First-principles data

germanium dioxide (I4/m, No. 87) by r²SCAN shifted to the HSE06 gap -> ordinary index n_o at 589 nm (E ⊥ c) 1.79, index of refraction along c at a wavelength of 589 nm 1.86 [lab value: GeO2 (P3221): refractive index = 1.695 (single crystal, at 589 nm, in the basal plane, polarizing microscope); GeO2 (α-quartz type, P3121): refractive index = 1.735 (along c)]
Np2H2SeS (P-3m1, No. 164) by r²SCAN shifted to the HSE06 gap -> ordinary index n_o at 589 nm (E ⊥ c) 2.38, index of refraction along c at a wavelength of 589 nm 3.45
Ba10N5ClF4 (R-3m, No. 166) by r²SCAN shifted to the HSE06 gap -> ordinary index n_o at 589 nm (E ⊥ c) 2.43, index of refraction along c at a wavelength of 589 nm 2.36
Ca4MnN4 (Pnma) by r²SCAN shifted to the HSE06 gap -> real part of the refractive index for E ∥ a at 589 nm 2.87, b-axis refractive index at 589 nm 2.48, index of refraction along c at a wavelength of 589 nm 3.26
C10H14AgNO6S (P21, No. 4) by r²SCAN+rVV10 shifted to the HSE06 gap -> b-axis refractive index at 589 nm 1.83, refractive index at 589 nm at 30° to the c axis 1.87, index of refraction at 59° to the a-axis for a wavelength of 589 nm 2.04
erbium oxyselenide (P-3m1, No. 164) by r²SCAN shifted to the HSE06 gap -> ordinary index n_o at 589 nm (E ⊥ c) 2.30, index of refraction along c at a wavelength of 589 nm 2.33
Tl2ThU3O12 (R-3m, No. 166) by r²SCAN shifted to the HSE06 gap+SOC -> ordinary index n_o at 589 nm (E ⊥ c) 2.04, index of refraction along c at a wavelength of 589 nm 2.03
RaUSi2O8 (Cmcm) by r²SCAN shifted to the HSE06 gap -> real part of the refractive index for E ∥ a at 589 nm 1.73, b-axis refractive index at 589 nm 1.81, index of refraction along c at a wavelength of 589 nm 1.72
Rb2CeI4Cl2 (C2/m) by r²SCAN+rVV10 shifted to the HSE06 gap -> index of refraction at 47° to the a-axis for a wavelength of 589 nm 2.08, refractive index at 589 nm at 38° to the c axis 2.54, b-axis refractive index at 589 nm 2.82
Mn3B7O13F boracite by r²SCAN+U shifted to the HSE06 gap -> ordinary index n_o at 589 nm (E ⊥ c) 1.67, index of refraction along c at a wavelength of 589 nm 1.64
BiNiPtO6 (P42nm, No. 102) by r²SCAN+U shifted to the HSE06 gap -> ordinary index n_o at 589 nm (E ⊥ c) 3.37, index of refraction along c at a wavelength of 589 nm 3.16
Sb5O6(PO4) (P212121, No. 19) by r²SCAN shifted to the HSE06 gap -> real part of the refractive index for E ∥ a at 589 nm 2.19, b-axis refractive index at 589 nm 2.15, index of refraction along c at a wavelength of 589 nm 2.12
LuB6O9(OH)3 (R3c, No. 161) by r²SCAN shifted to the HSE06 gap -> ordinary index n_o at 589 nm (E ⊥ c) 1.60, index of refraction along c at a wavelength of 589 nm 1.63
C36H30I2P2Pd (P-1, No. 2) by r²SCAN+rVV10 shifted to the HSE06 gap -> refractive index at 589 nm at 47° to the c axis 1.94, index of refraction at 46° to the a-axis for a wavelength of 589 nm 1.97, refractive index at 589 nm for light polarized at 17° to b 1.98
alpha-sodium metavanadate by r²SCAN shifted to the HSE06 gap -> refractive index at 589 nm at 9° to the c axis 1.85, b-axis refractive index at 589 nm 1.96, n(589 nm) nearly ⊥ bc 1.98 [lab value: NaVO3 (β, metamunirite, Pnma): refractive index = 1.78 (at 589 nm, least principal value)]
C12H34B12N4 (P-1, No. 2) by r²SCAN+rVV10 shifted to the HSE06 gap -> index of refraction at 28° to the a-axis for a wavelength of 589 nm 1.67, refractive index at 589 nm for light polarized at 53° to b 1.78, refractive index at 589 nm at 5° to the c axis 1.80
Mn3SiO4F2 (Pnma) by r²SCAN+U shifted to the HSE06 gap -> real part of the refractive index for E ∥ a at 589 nm 1.70, b-axis refractive index at 589 nm 1.70, index of refraction along c at a wavelength of 589 nm 1.71
Li3Mn2TaS6 (C2/m, No. 12) by r²SCAN shifted to the HSE06 gap -> real part of the refractive index for E ∥ a at 589 nm 3.29, index of refraction at 589 nm for light polarized perpendicular to the ab-plane 3.08, b-axis refractive index at 589 nm 3.72
C18H24F12N8NiP2 (P-1) by r²SCAN+rVV10 shifted to the HSE06 gap -> index of refraction at 42° to the a-axis for a wavelength of 589 nm 1.54, refractive index at 589 nm for light polarized at 31° to b 1.69, refractive index at 589 nm at 15° to the c axis 1.72
SrGe2VO7 (C2, No. 5) by r²SCAN+U shifted to the HSE06 gap -> b-axis refractive index at 589 nm 1.93, refractive index at 589 nm at 44° to the c axis 1.94, index of refraction at 36° to the a-axis for a wavelength of 589 nm 2.06
BaSr2O3 (P-3m1, No. 164) by r²SCAN shifted to the HSE06 gap -> ordinary index n_o at 589 nm (E ⊥ c) 1.90, index of refraction along c at a wavelength of 589 nm 1.91
C8H4Cl12CuN6 (P-1) by r²SCAN+rVV10 shifted to the HSE06 gap -> refractive index at 589 nm for light polarized at 45° to b 1.69, n (λ = 589 nm, E along another direction 45° from b) 1.79, refractive index at 589 nm at 37° to the c axis 1.83
ZnTa2(P2O7)3 (P21/c, No. 14) by r²SCAN shifted to the HSE06 gap -> index of refraction at 6° to the a-axis for a wavelength of 589 nm 1.70, b-axis refractive index at 589 nm 1.71, refractive index n for 589 nm light polarised almost normal to the a–b plane 1.74
cesium acetylide (P-62m, No. 189) by r²SCAN shifted to the HSE06 gap -> ordinary index n_o at 589 nm (E ⊥ c) 1.74, index of refraction along c at a wavelength of 589 nm 1.87